{"compound": "Cd₂Cu₃Ga", "space_group": "P6₃/mmc", "method": "HSE06 hybrid DFT", "remark": "doubtful: it includes the strain energy of another functional's geometry", "ΔHf [eV per atom]": -0.1}
{"compound": "BaZn₂Sb₂", "space_group": "P3̄m1", "method": "r2SCAN+SOC", "ΔHf [eV per atom]": -0.6}
{"compound": "AuAl", "space_group": "Pnma", "method": "r2SCAN meta-GGA", "ΔHf [eV per atom]": -0.4, "observed": "AuAl (β): formation enthalpy -77.4 kJ/mol"}
{"compound": "V₃C", "space_group": "Cmcm", "method": "PET-MAD-S 1.6 (machine-learned potential)", "ΔHf [eV per atom]": -0.4}
{"compound": "C40 tantalum digermanide", "space_group": "P6₄22", "method": "DFT (PBEsol)", "ΔHf [eV per atom]": -0.3}
{"compound": "AuInBi", "space_group": "P3m1", "method": "HSE06 hybrid DFT", "remark": "doubtful: it includes the strain energy of another functional's geometry", "ΔHf [eV per atom]": -0.1}
{"compound": "Bi3InSe6", "space_group": "Cmc21", "method": "r2SCAN+D3(BJ)-ATM", "ΔHf [eV per atom]": -0.4}
{"compound": "sudovikovite (platinum diselenide)", "method": "PET-OMat-S (machine-learned potential)", "remark": "doubtful: it includes the strain energy of another functional's geometry", "ΔHf [eV per atom]": -0.4}
{"compound": "ordered Sr₂Mg₀.₅Zn₀.₅SbAs", "space_group": "Cm", "method": "MACE-MPA-0+D3(BJ) (machine-learned potential)", "ΔHf [eV per atom]": -0.9}
{"compound": "GeS2", "space_group": "Fdd2", "method": "TPSS", "remark": "doubtful: it includes the strain energy of another functional's geometry", "ΔHf [eV per atom]": -0.3, "observed": "GeS2 (P21/c): formation enthalpy -125 kJ/mol (at 298 K, by fluorine bomb calorimetry)"}
{"compound": "La₅Ag₃", "space_group": "P4/mmm", "method": "DFT (PBEsol)", "ΔHf [eV per atom]": -0.2}
{"compound": "Ru₄RhAl₅", "space_group": "P4/m", "method": "N12", "remark": "doubtful: it includes the strain energy of another functional's geometry", "ΔHf [eV per atom]": -0.8}
{"compound": "Mg6CoNiAu4", "space_group": "I4/mmm", "method": "DFT (PBEsol)", "remark": "doubtful: it relaxed to a cell whose proportions differ from the given one's by over 8%", "ΔHf [eV per atom]": -0.4}
{"compound": "Zr₈Au", "space_group": "I4/mmm", "method": "r2SCAN meta-GGA", "ΔHf [eV per atom]": -0.1}
{"compound": "Ni₁₂Zn₃Ge", "space_group": "Im3̄m", "method": "MACE-MPA-0 (machine-learned potential)", "ΔHf [eV per atom]": -0.2}
{"compound": "Ta₂CoNi₅Al₄", "space_group": "I4/mmm", "method": "DFT-LDA", "remark": "doubtful: it includes the strain energy of another functional's geometry", "ΔHf [eV per atom]": -0.5}